First-principles data

CaNiZn$_4$ (space group P$\bar{6}$m2); SevenNet-0 (machine-learned potential); bulk modulus: 66 GPa
Cu$_3$Al$_2$GaS$_6$ (space group C2/m); hybrid DFT (HSE06); mean distance from Ga to its 6 nearest neighbours: 2.450 Å; mean distance from Al to its 6 nearest neighbours: 2.414 Å
B19 TiAu (space group Pmma), biaxially strained by +1.5% in the (001) plane, cell otherwise fixed; DFT-LDA; density of states within about 0.2 eV of the Fermi level: 1.258 states/eV per atom; mean Fermi velocity: 2.568 10⁵ m/s; spin polarisation near the Fermi level: 4.51 %; largest spin moment on one atom: 0.392 μB [lab value: unstrained TiAu (orthorhombic Pmma): ordered moment 0.15 μB (for Ti, neutron diffraction)]
CaYIrRh$_3$ (space group R3m), [0001]–[1$\bar{1}$00] shear strain: +3.6%; hybrid DFT (HSE06); density of states within about 0.2 eV of the Fermi level: 0.576 states/eV per atom; energy relative to the unstrained cell: 4.039 meV/atom; shear stress: 2.000 GPa
PtAg$_3$ (space group Pm$\bar{3}$m), [111] axis strained uniaxially by +2%; EAM (force field) (remark: without LO-TO splitting); highest zone-center phonon frequency: 195 cm⁻¹
ZnWO4 (space group I41/a); hybrid DFT (HSE06); calculated smallest direct gap: 4.005 eV
TiZnBi (space group I4/mmm); hybrid DFT (HSE06); lowest optical phonon at the zone centre (negative if imaginary): 67.39 cm⁻¹
Hf$_2$S (space group P6$_3$/mmc); mBEEF; calculated band gap: 0.00 eV